First-principles data

[revPBE+D3(BJ)] wurtzite aluminum arsenide: volume = 22 Å³/atom; vs measured: AlAs (F-43m): volume = 22.67 Å³/atom (diffraction)
[PBEsol] KScTi2O6 in Pmm2, orthorhombic: calculated smallest direct gap = 3.135 eV
[GW (G₀W₀@PBE)] Ge5Si in P3m1, trigonal, pressurized to 0.5 GPa (remark: doubtful: the step to a band edge, which was taken from another method's bands, may not hold here): calculated smallest direct gap = 1.016 eV
[PBE] ZrTiSi2 in Pmmm, orthorhombic, pressurized to 4 GPa (remark: doubtful: the k-mesh, or the interpolation on it, may be too coarse): density of states within about 0.2 eV of the Fermi level = 0.492 states/eV per atom, mean Fermi velocity = 4.926 10⁵ m/s
[r2SCAN] As, sheet: electron affinity = 3.8 eV
[PBEsol] Ni2Cu3Al in Pm, monoclinic: net magnetic moment = 0.1 μB/atom
[PBE+D3(BJ)] AuP2SbSe6 in C2, on the lattice of AgP2SbSe6: mean electron effective mass = 0.55 m_e
[rigid-ion Morse (force field)] MgZn2O3 in P3m1, trigonal, +2.25% biaxial strain parallel to (0001), zero out-of-plane strain: energy relative to the unstrained cell = 11.42 meV/atom, mean in-plane stress, positive in tension = 6.548 GPa
[LDA] rhombohedral antimony, +2.25% shear deformation between [0001] and [1-100]: lowest optical phonon at the zone centre (negative if imaginary) = 85.06 cm⁻¹
[PBE] Cs2Au2Zr2PN3 in Fmm2, orthorhombic: volume = 28 Å³/atom
[r2SCAN] Li4GeCO6 in C2, monoclinic: volume = 10 Å³/atom
[GW (G₀W₀@PBE)] WSTe in P-3m1, -2.25% biaxial strain in the (0001) plane, other dimensions held: calculated band gap = 0.8 eV
[r2SCAN] GeSiO4 in P2_1/c, monoclinic, under uniaxial strain of +1% in the [010] direction (remark: doubtful: the differences between the cells may be largely numerical noise or rounding): mean electron effective mass = 0.37 m_e
[MACE-MPA-0+D3(BJ) (machine-learned potential)] LiSbSe2, atomically thin sheet, both in-plane lattice constants changed by +2% (remark: without LO-TO splitting): highest zone-center phonon frequency = 255 cm-1
[r2SCAN] HfZrO4 (HZO) in I4_1/a, tetragonal: calculated smallest direct gap = 4.904 eV
[PBEsol] FeNiSbI in P3m1, trigonal, lattice parameters set to FeNiSbBr values: mean distance to the nearest neighbour = 2.570 Å, mean distance from the I site to its 6 nearest neighbours = 2.633 Å
[HSE06@PBE] SrHfCO in R3m, -1.6% biaxial strain in the (0001) plane: calculated band gap = 1.7 eV
[MACE-MPA-0+D3(BJ) (machine-learned potential)] Sc2InGaO6 in P-6m2, hexagonal: volume = 12 Å³/atom
[LDA] B3 zinc oxide: formation energy = -1.7 eV/atom; vs measured: ZnO (zincite, P63mc): formation enthalpy = -348.3 kJ/mol (298 K)
[HSE06@PBE] SiC (silicon carbide) in P3m1, trigonal: calculated smallest direct gap = 3.309 eV; vs measured: SiC (cubic, F-43m): smallest direct gap = 6.0 eV (300 K)
[EAM (force field)] Fe3PtNi8 in C2/m, monoclinic: lowest optical phonon at the zone centre (negative if imaginary) = 88.85 cm⁻¹
[r2SCAN] FeNO4 in Cmcm: net magnetic moment = 0.0 μB/atom
[PBE] AuAg9In2 in Cmmm, +2.4% biaxial strain in the (001) plane, other dimensions held: mean distance to the nearest neighbour = 2.992 Å, shortest distance from Au to its first shell of neighbours = 2.976 Å, longest distance from Au to its first shell of neighbours = 3.042 Å
[MACE-MPA-0 (machine-learned potential)] HfZrTaO6 in P3m1, trigonal: lowest optical phonon at the zone centre (negative if imaginary) = 71.80 cm⁻¹
[LDA] α-cristobalite silica in P4_12_12, tetragonal, +2.25% shear deformation between [110] and [001]: hole mass (harmonic mean over directions) = 1.722 m_e
[PBE] alpha-TeVO4 (remark: doubtful): hole mass (harmonic mean over directions) = 3.442 m_e
[PET-OMat-S (machine-learned potential)] Sn3Si in P6_3mc, hexagonal (remark: without LO-TO splitting): highest zone-center phonon frequency = 312 cm-1
[PBEsol] Sr2HfNbO6 in P4/mmm, tetragonal: density of states within about 0.2 eV of the Fermi level = 0.230 states/eV per atom
[r2SCAN] SrBiSbO6 in P312, trigonal: lowest optical phonon at the zone centre (negative if imaginary) = 109.6 cm⁻¹, mean electronic relative permittivity = 3.664, long-wavelength refractive index (mean over directions) = 1.914
[PBE] HfZrGe2O8 in I-4, tetragonal, biaxially strained by +2% in the (100) plane: energy relative to the unstrained cell = 8.968 meV/atom, mean in-plane stress, positive in tension = 6.589 GPa
[r2SCAN] CsSb4F13 in I-4, tetragonal: volume = 17 Å³/atom; vs measured: CsSb4F13 (I4/m): volume = 17.51 Å³/atom (diffraction)
[r2SCAN] h-BN in P63/mmc, +1.2% biaxial strain in the (0001) plane: mean electron effective mass = 0.54 m_e